Computed values

| Compound | Space group | Method | Calculated band gap E<sub>g</sub> [eV] | experiment |
|---|---|---|---|---|
| BaLi<sub>2</sub>O<sub>7</sub>P<sub>2</sub> | C2/c, monoclinic | HSE06 | 7.43 | - |
| Br<sub>6</sub>CsTcTl | C2, monoclinic | HSE06 | 2.31 | - |
| GaSn<sub>2</sub>Ta<sub>5</sub> | I4/mcm, tetragonal | r²SCAN | 0.00 | - |
| GaNb3(PO4)6 | R3 | HSE06 | 4.59 | - |
| RaLa2PdO5 | P4/mbm | HSE06 | 4.21 | - |
| Ag<sub>3</sub>Cu<sub>2</sub>Se<sub>4</sub> | P-1, triclinic | r²SCAN | 0.00 | - |
| TlMnInBr4 | P21/m | HSE06 | 3.60 | - |
| diarsenic tetraiodide (As<sub>2</sub>I<sub>4</sub>) | P-1, triclinic | r²SCAN+rVV10 | 1.50 | - |
| Hg2SiTe4 | I-42m | HSE06 | 1.46 | - |
| Cl<sub>4</sub>Cs<sub>2</sub>F<sub>2</sub>Pu | C2/m, monoclinic | HSE06 | 3.15 | - |
| KAlF4 | P21/m | HSE06 | 9.42 | - |
| Ca<sub>4</sub>Fe<sub>3</sub>Mn<sub>5</sub>O<sub>24</sub>Sr<sub>4</sub> | P1, triclinic | HSE06 | 0.00 | - |
| Rb2RuTe3O12 | R-3m | r²SCAN | 0.90 | - |
| zinc aluminum selenide (ZnAl<sub>2</sub>Se<sub>4</sub>) | Pm, monoclinic | HSE06 | 2.15 | ZnAl2Se4 (I-4): band gap = 3.52 eV (13 K, optical energy gap) |
| As<sub>2</sub>K<sub>6</sub>Pt | R-3m, rhombohedral | HSE06 | 0.36 | - |
| C13H8N4S4 | C2/c | HSE06 | 3.20 | - |